Calculated properties

HSE06 run on La3YBi4 [Cmmm] finished: theoretical bandgap = 0.00 eV
HSE06 run on UTlK2Br6 [C2/m] finished: theoretical bandgap = 2.89 eV
HSE06 run on EuH2 [Pnma] finished: theoretical bandgap = 1.74 eV [experiment: band gap 1.85 eV (optical absorption)]
HSE06 run on MnHgSe2 [R-3m] finished: theoretical bandgap = 0.00 eV
HSE06 run on Ca3CeTi4O12 [Pm] finished: theoretical bandgap = 0.00 eV
HSE06 run on Dy2ZnS4 [Pnma] (remark: 4f levels left out) finished: theoretical bandgap = 3.32 eV [experiment: Dy2ZnS4 (orthorhombic): band gap 3.1 eV]
r2SCAN run on Ga3AuCa2 [Fmmm] finished: theoretical bandgap = 0.00 eV
HSE06 run on KZn4AsP2 [R-3m] finished: theoretical bandgap = 1.19 eV